DFT-PBE gives Cu1 Ga1 Se1 Te1 (P4/mmm) (remark: without LO-TO splitting) a top zone-centre optical mode of 172 cm-1. DFT-PBEsol gives N5 Sc3 Y2 (Immm) a heat of formation of -1.96 eV per atom. vdW-DF-C09 predicts that sudburyite (palladium antimonide) (P6$_3$/mmc) has a theoretical band gap of 0.00 eV. Experimentally, it has a band gap of 0 eV (B8_1, a metal, no gap). DFT (r2SCAN) gives In1 O3 Sc1 (R32) (biaxial ε$_∥$ = +2%, (0001) plane) a strain perpendicular to the (0001) plane of -1.920 %. DFT-PBEsol predicts that rock-salt nickel oxide (biaxial ε$_∥$ = -2%, (001) plane) (remark: not the ground state) has a magnetic moment of 0.53 μ_B/atom. DFT (LDA) gives Hf3 N2 Zr1 (Imma) (remark: doubtful: it includes the strain energy of another functional's geometry) a configurational energy (Amm2 ordering taken as zero) of 2.201 meV atom⁻¹. DFT-PBEsol gives hcp cobalt a c$_{12}$ of 189.5 GPa, a c$_{13}$ of 131.0 GPa, a c$_{33}$ of 465.6 GPa, a c$_{44}$ of 110.7 GPa, a largest single-site spin moment (m$_{max}$) of 1.572 μ_B and a polarization-averaged intraband plasma energy of 6.355 eV. Measurements on Co (P63/mmc) find a C12 of 165 GPa (single crystal, 300 K), a C13 of 103 GPa (hexagonal, single crystal, 298 K, adiabatic), a C33 of 358.1 GPa (hcp, single crystal, 298 K), a C44 of 75.5 GPa (hcp, single crystal), an ordered moment of 1.71 μB (powder, for Co) and a plasma energy of 3.97 eV (Drude fit by eye to infrared optical constants). DFT-PBE predicts that Fe2 Ge2 Lu1 Mn2 (P2$_1$2$_1$2) has a volume of 14.4 A^3/atom. MACE-MPA-0 (machine-learned potential) predicts that Be1 Na2 O4 Si1 (Pc) has a lowest Γ-point phonon frequency excluding acoustic modes (imaginary reported as negative) of 121.1 cm-1. PET-OMAD-S (machine-learned potential) gives Ag9 In5 (P3m1) a heat of formation of 0.07 eV per atom. RPBE gives cubic perovskite lead titanate (at a pressure of 6 GPa) a theoretical band gap of 1.66 eV. DFT (LDA) predicts that Nb1 O8 Ta1 Y2 (P2) (at a pressure of 12 GPa) has a volume of 11.0 A^3/atom. PBE+U gives Ba3Sr2Cr5O15 (Cmmm) a lattice parameter a of 5.598 angstrom, a b-axis length of 27.96 angstrom and a unit cell dimension c of 3.906 angstrom. optB88-vdW gives C1 Ge2 Pb3 (I-4m2) a theoretical band gap of 0.00 eV. DFT-PBEsol gives Cu1 F12 Fe1 Pt2 (P-1) a heat of formation of -1.61 eV per atom. DFT (r2SCAN) gives Ba1 Hf1 O6 Sr1 Ti1 (Cm) (ε_[001] = +1%, uniaxial) (remark: doubtful) a directionally averaged hole effective mass (harmonic mean) of 1.304 m₀.